At the PBEsol level, In-site Hg (4-fold site) in trigonal In2Te6Zn3 (P3m1) (1/6 substitution) (remark: doubtful: a missing or small moment may come from starting with too little spin, or none) shows a net spin moment of the cell of 0.000 μB and a largest spin moment on one atom of 0.000 μB.
At the rev-vdW-DF2 level, an atomically thin sheet of trigonal C3Ge2Pb (P3m1) (1 monolayer) shows a density of states within about 0.2 eV of the Fermi level of 0.172 states/eV per atom.
At the PET-MAD-S 1.6 (machine-learned potential) level, monoclinic AlInMg2 (P2/m) shows a volume of 20.9 Å³ per atom.
At the r2SCAN+D3(BJ) level, rhombohedral BiSb3SeTe5 (R3m) shows a lattice constant a of 4.265 Å and a lattice constant c of 61.33 Å.
At the vdW-DF-C09 level, C substituting for N in InN (F-43m) (1 in 16) (remark: doubtful: it includes the strain energy of another functional's geometry) shows a substitution energy of 3.42 eV.
According to PBEsol, trigonal AsIn2P (P3m1) has a volume of 26.7 Å³ per atom.
According to PBEsol, the (001) surface of Ti2CrN3 (Immm) (8.8 Å film) has a surface energy of 2.78 J/m².
At the PBEsol level, a neutral Zr vacancy in ZrTiC2 (R-3m) (28-atom cell, from the pure elements) shows a formation energy of 9.05 eV.
At the r2SCAN level, a rock salt SrTe(001) slab (13.4 Å slab) shows a surface energy of 0.33 J/m².
At the PBE level, neutral antisite Sc on the Fe sublattice (3-fold site) in rhombohedral BiFe2O6Sc (R3) (40 atoms per supercell) shows a net spin moment of the cell of 5 μB and a largest spin moment on one atom of 3.795 μB.
According to SevenNet-0 (machine-learned potential), a neutral In vacancy (site 1 of 4) in trigonal AlIn2Sb3 (P3m1) (relative to the pure elements, supercell of 36 atoms) has a formation energy of 1.16 eV.
According to HSE06, an atomically thin sheet of 1T-SSeSn (thickness of 3 layers) (remark: doubtful) has an ionization potential of 6.87 eV.
At the PBE level, a rhombohedral Ca3O4Sr(11-20) slab (R-3m) (5.2 Å slab) shows an electron affinity of 1.70 eV.
At the rVV10 level, an atomically thin sheet of 1T-CrTe2 (thickness of 2 layers) shows a work function of 5.27 eV.
According to PBE+D4, monoclinic Bi2Se2Te (C2/m) has a volume of 30.3 Å³ per atom. When Bi2Se2Te (R-3m) is measured, the volume is 29.43 Å³/atom (diffraction).
At the SevenNet-l3i5 (machine-learned potential) level, Ge-site In in tetragonal Ge2N4Si (I-42d) (1/8 substitution) shows a substitution energy of 1.75 eV.
According to PBEsol+D3(BJ), the (100) surface of Ga3AsSb2 (I-4m2) (6.3 Å film) has an electron affinity of 4.55 eV.
At the r2SCAN+D3(BJ) level, orthorhombic LiO4Ti2 (Imm2) (remark: doubtful: it includes the strain energy of another functional's geometry) shows a formation energy of -3.10 eV per atom.
According to PET-OMAD-S+D3(BJ) (machine-learned potential), a sheet of MoSeTe (P-3m1) (3 layers) has a cleavage energy of 0.98 J/m².
According to r2SCAN+rVV10, an orthorhombic NiSi2Ti(100) slab (Pmn2_1) (9.5 Å slab) has a work function of 4.40 eV.
At the HSE06 level, the (11-20) surface of ScTlS2 (P63/mmc) (9.5 Å film) shows a calculated smallest direct gap of 2.345 eV.
According to PBE, Mg substituting for In in GaInN2 (R-3m) (1 in 7) has a lattice constant a of 3.158 Å, a lattice constant c of 15.52 Å, a mean distance from the doped site to its 6 nearest neighbours of 2.304 Å and a change in volume per atom of -1.447 %.
According to rVV10, an atomically thin sheet of MoSe4Ta (remark: doubtful) has a density of states within about 0.4 eV of the Fermi level of 0.528 states/eV per atom.
According to MACE-MPA-0 (machine-learned potential), the (010) surface of Pt2Mo-type VNi2 (Immm) (7.0 Å film) has a surface energy of 2.88 J/m².